When Rb₂ZnO₂ (space group Ibam, #72) is calculated with r2SCAN, the V/N is 18.8 Å^3/atom. In the lab, Rb2ZnO2 (P21/c) shows a volume of 21.15 Å³/atom (diffraction).
We ran r2SCAN+U on AgNi₃Cl₈ (space group P2/m, #10) (remark: the magnetic order is undecided) and found that its net magnetic moment μ is 0.00 μ_B/atom.
When LiLaB₂O₅ (space group C2, #5) is calculated with r2SCAN, the mass density is 4.09 g/cm3, the decomposition energy (negative if stable) is 47 meV per atom and the energy of cohesion is 6.51 eV/atom.
We ran r2SCAN+U linear response on Li2AlMoO4 (space group P2/c) (transition: Néel) and found that its molecular-field Néel point from a linear-response calculation is 2312 K, its Curie-Weiss temperature from linear response is -3546 K, its magnon bandwidth from linear-response theory is 528 meV and its magnon velocity v_m calculated by the linear-response method is 154.4 km s⁻¹.
When LuPt₂Sn (space group P6₃/mmc, #194) is calculated with r2SCAN, the mass density is 14.53 g/cm3, the decomposition energy (negative if stable) is -26 meV per atom, the energy of cohesion is 5.80 eV/atom and the DOS at the Fermi level is 0.39 per eV per atom.
When CaPd₅ (space group P6/mmm, #191) is calculated with r2SCAN, the E_f is -0.37 eV/atom.
We ran r2SCAN+rVV10 on TlHgCl3 (space group P3121) and found that its V/N is 28.5 Å^3/atom.
We ran r2SCAN+rVV10 on NaIrO3 (space group R-3) and found that its largest atomic magnetic moment is 0.44 μ_B, its spontaneous magnetization is 0.00 T and its energy by which FM order is favored over the best competing order is -16 meV per magnetic atom.
We ran HSE06 on Sr6Lu17AgO32 (space group Pm) and found that its V/N is 13.8 Å^3/atom.
We ran r2SCAN on Na₂CdO₂ (space group C2/c, #15) and found that its mass density is 4.23 g/cm3, its decomposition energy (negative if stable) is -2 meV per atom and its energy of cohesion is 3.13 eV/atom.
We ran r2SCAN+rVV10 on CuAsSe (space group Cmc2₁, #36) and found that its net magnetic moment μ is 0.00 μ_B/atom.
When Rb₂CoF₄ (space group I4/mmm, #139) is calculated with r2SCAN+U, the V/N is 16.8 Å^3/atom.
We ran HSE06 on LuHfTaO₆ (space group P-6, #174) and found that its calculated band gap is 3.97 eV.
We ran r2SCAN+U on Co₃Al₃Cr₂O₁₂ (space group R3, #146) and found that its calculated min. direct gap is 2.42 eV.
We ran r2SCAN+rVV10 on TlScHfS₄ (space group Cmc2₁, #36) and found that its mass density is 5.98 g/cm3 and its energy of cohesion is 5.28 eV/atom.
When CuPt-type InAlP₂ is calculated with r2SCAN, the mass density is 3.67 g/cm3, the decomposition energy (negative if stable) is 29 meV per atom and the energy of cohesion is 3.72 eV/atom.
When La5Lu3Hf8O28 (space group Pm) is calculated with r2SCANh, the net magnetic moment μ is 0.00 μ_B/atom.
We ran PBE on AgSe₃S₆ (space group C2, #5) and found that its calculated band gap is 1.27 eV.
We ran r2SCAN on LaCo2As2 (space group I4/mmm) and found that its shear elastic modulus is 55 GPa and its Young modulus is 140 GPa.
We ran r2SCAN on Gd₄Au₅Sn₃ (space group P-43m, #215) and found that its largest atomic magnetic moment is 7.10 μ_B, its spontaneous magnetization is 1.11 T, its abs((N_↑ − N_↓)/(N_↑ + N_↓)) at E_F is 86 % and its energy by which FM order is favored over the best competing order is 7 meV per magnetic atom.
We ran r2SCAN+rVV10 on Ba₂MnNbO₆ (space group I4/mmm, #139) and found that its E_f is -3.03 eV/atom.
When NiGeSe (space group Pca2₁, #29) is calculated with r2SCAN, the net magnetic moment μ is 0.00 μ_B/atom.
When Li₂VO(PO₄) (space group C2/c, #15) is calculated with r2SCAN+U, the largest atomic magnetic moment is 1.52 μ_B, the spontaneous magnetization is 0.00 T and the energy by which FM order is favored over the best competing order is -1 meV per magnetic atom.
We ran r2SCAN+rVV10 on TlTiSe2 (space group R3m) (remark: the magnetic order is undecided) and found that its largest atomic magnetic moment is 0.40 μ_B, its spontaneous magnetization is 0.06 T, its abs((N_↑ − N_↓)/(N_↑ + N_↓)) at E_F is 50 % and its energy by which FM order is favored over the best competing order is 0.6 meV per magnetic atom.